First-principles data

## VRh3 (R-3m)
PBEsol results
volume: 13.2 Å3/atom
observed: VRh3 (Pm-3m): volume 13.66 Å³/atom (diffraction)

## Al3Co2Mn (Cmmm)
PBEsol results
remark: not the ground state
magnetic moment per atom: 0.00 μB per atom

## ZnCs2SiTe4 (I-42m)
ωB97X results
volume: 38.5 Å3/atom

## CoPt (R-3m)
optB86b-vdW results
magnetic moment per atom: 1.02 μB per atom
observed: CoPt (P4/mmm): saturation moment per atom 1.2 μB (magnetization)

## RbLi2As (Fm-3m)
PBEsol results
formation energy per atom: -0.39 eV per atom

## BaCuBSe3 (C2/m), at 6 GPa
MACE-MPA-0 (machine-learned potential) results
wavenumber of the lowest-lying optical phonon at the Brillouin zone centre (negative if imaginary): -35.41 cm^-1

## HfSi (hafnium monosilicide) (Cmcm)
r2SCAN+rVV10 results
remark: doubtful: it includes the strain energy of another functional's geometry
formation energy per atom: -0.87 eV per atom
observed: HfSi (Pnma): formation enthalpy -34 kcal/mol, or -0.737 eV/atom (298 K, listed as formation energy)

## Zr2N2S (I4/mmm)
PBEsol results
volume: 20.2 Å3/atom
observed: Zr2N2S (P-3m1): volume 14.43 Å³/atom (diffraction)

## LaScZn2 (Fm-3m)
PET-OMAD-S (machine-learned potential) results
volume: 21.7 Å3/atom

## cubic aluminium nitride (F-43m)
QSGW results
theoretical smallest valence-to-conduction band gap at the same k-point: 6.821 eV
observed: AlN (F-43m): smallest direct gap 5.93 eV (film, spectroscopic ellipsometry)

## ordered Sn0.125Si0.875 (P-4m2)
HSE12 results
theoretical smallest valence-to-conduction band gap at the same k-point: 1.083 eV

## Pd3Ni3Cu2AuIn3 (P-1)
PBEsol results
isotropic aggregate V_S: 2.353 km s⁻¹
θ_D from elastic constants: 323.1 K